DFT results

When Cu2ZnGeS4 (Ama2) (-3% biaxial strain in the (001) plane) is calculated with r2SCAN meta-GGA, the calculated E$_{g}$ (direct) is 0.691 eV. As measured, unstrained Cu2ZnGeS4 (Pmn21) has a smallest direct gap of 2.38 eV (300 K, electrolyte electroreflectance).
We ran GW (G0W0 from r²SCAN) on Al5 As1 Ga3 Sb7 (R3m) and found that its calculated E$_{g}$ (direct) is 0.967 eV.